r2SCAN+rVV10 run on Ag2HgSnSe4 (I222) finished: cell volume per atom = 25.9 A^3/atom; vs experiment: Ag2HgSnSe4 (Pmn21): volume 27.13 Å³/atom (diffraction)
GGA-PBE run on Ce2SbN2 (I4/mmm) finished: cell volume per atom = 21.2 A^3/atom
r²SCAN run on NaHg2F7 (P1) finished: cell volume per atom = 14.0 A^3/atom
r²SCAN run on CaIrF6 (R-3) finished: cell volume per atom = 14.9 A^3/atom